NaMgSb [P4/nmm, #129] (uniaxial [110] strain of +1%) was studied in WC, where its calculated band gap E_g equals 1.06 eV.
Fe₅Al₃ [Im3̄m, #229] (+2% biaxial strain in (001), no Poisson relaxation) was studied in PBEsol+SOC, where its calculated band gap E_g equals 0.00 eV.
Within DFT-LDA, NbCu₂Al [Fm3̄m, #225] is found to have a calculated band gap E_g of 0.00 eV.
Within hybrid DFT (HSE06), GaAlPAs [P3m1, #156] (ε_biax = -1.5% in the (0001) plane) is found to have a calculated band gap E_g of 1.81 eV.
Within DFT-LDA, chalcopyrite silver indium diselenide [I4̄2d, #122] is found to have a calculated band gap E_g of 0.00 eV. Experiment gives AgInSe2 (I-42d) a band gap of 1.24 eV (chalcopyrite, 300 K).
PdNi₄Cu₄In₃ [P3m1, #156] (3 GPa) was studied in hybrid DFT (HSE06), where its calculated band gap E_g equals 0.00 eV.
Within DFT (r2SCAN), monoclinic AlNbO4 [C2/m] (+1.5% uniaxial strain along [010]) is found to have a calculated band gap E_g of 4.00 eV.
Within hybrid DFT (HSE06), ScPtNiCu [Pmmm, #47] is found to have a calculated band gap E_g of 0.00 eV.
ZrNbTi₂V₂Ru₂ [P4̄m2, #115] was studied in hybrid DFT (HSE06), where its calculated band gap E_g equals 0.00 eV.
TaW₂Cu [Fm3̄m, #225] was studied in PBEsol+SOC, where its calculated band gap E_g equals 0.00 eV.
Within DFT-LDA, CaMnAsH [P4/nmm] is found to have a calculated band gap E_g of 0.00 eV.
Zr2Mo2CrC5 [R3m] (+2% uniaxial strain along [0001], other dimensions held) was studied in DFT (r2SCAN), where its calculated band gap E_g equals 0.00 eV.
Within DFT (PBEsol), Ta₃MoN₂ [P3̄m1, #164] (P3̄m1-ordered, unlike-pair fraction 25%) is found to have a calculated band gap E_g of 0.00 eV.
CdHg₂ZnS₄ [Ama2, #40] was studied in MN15, where its calculated band gap E_g equals 2.67 eV.
Within DFT (PBEsol), body-centered cubic tantalum metal (ε_biax = +0.5% in the (111) plane) is found to have a calculated band gap E_g of 0.00 eV. When unstrained Ta (Im-3m) is measured, the band gap is 0 eV (a metal, no gap).
MgInSnSb [P4mm] (on the lattice of MgInSnBi) was studied in TM, where its calculated band gap E_g equals 0.00 eV.
A two-dimensional crystal of HfSn₃Se₈ was studied in DFT (PBEsol), where its calculated band gap E_g equals 0.00 eV.
Within DFT-LDA, Au₅Ge [R32, #155] is found to have a calculated band gap E_g of 0.00 eV.
Within hybrid DFT (HSE06), Mo₂WCo₃AlGe₂ [Pm, #6] is found to have a calculated band gap E_g of 0.00 eV.
Within DD-r2SCANH, C₁₀H₃₄N₄Na₂O₂₂P₄ [P1̄, #2] is found to have a calculated band gap E_g of 7.70 eV.
FeSb₂O₆ [P3̄1m, #162] (P3̄1m-ordered, unlike-pair fraction 67%) was studied in DFT (PBEsol), where its calculated band gap E_g equals 0.00 eV.
UCoAl [P6̄2m, #189] (ε_biax = +2.25% in the (0001) plane) was studied in PBEsol+SOC, where its calculated band gap E_g equals 0.00 eV. Experimentally, unstrained UCoAl (P-62m) has a band gap of 0 eV (a metal, no gap).
Within HSE12, Hf₂ZrN₂ [R3m, #160] is found to have a calculated band gap E_g of 0.00 eV.
SrTaNO₂ [Ima2, #46] (-4.5% biaxial strain in (001), no Poisson relaxation) was studied in evGW0@r2SCAN, where its calculated band gap E_g equals 2.02 eV. When unstrained SrTaNO2 (I4/mcm) is measured, the band gap is 2.1 eV.
Within HISS, YGaSnSi [P4/mmm] (+3% biaxial strain in the (110) plane, other dimensions held) is found to have a calculated band gap E_g of 0.00 eV.
HfAuZn₄ [P6/mmm, #191] was studied in hybrid DFT (HSE06), where its calculated band gap E_g equals 0.00 eV.
Within PBE0-1/3, Cd₆S₂Se₃Te [Cm, #8] (ε_biax = +1.6% in the (001) plane) is found to have a calculated band gap E_g of 2.47 eV.
Within hybrid DFT (HSE06), Sc2CoAl [P4/mmm] is found to have a calculated band gap E_g of 0.00 eV.
Within DFT-LDA, Cd₄SSe₃ [Pmm2, #25] (lattice fixed to that of Hg₄SSe₃) is found to have a calculated band gap E_g of 0.29 eV.
Within DD-RSH-CAM, NaLiGe₂Cl₆ [R3, #146] is found to have a calculated band gap E_g of 5.09 eV.
IrTeBr [R3m, #160] was studied in RS-DDH+SOC, where its calculated band gap E_g equals 1.48 eV.
Within hybrid DFT (HSE06), GdH₃ (gadolinium trihydride) [P6₃/mmc, #194] is found to have a calculated band gap E_g of 0.00 eV. Experiment gives GdH3 (P-3c1) an optical gap of 2.55 eV (at an unstated temperature, by optical transmission, on a film).